How well do first-principles methods describe C8H14O12Zn (P-1)?

Volume: expt.: 9.15 Å³/atom (298 K, diffraction) | calculated: r²SCAN+rVV10 8.52 Å³/atom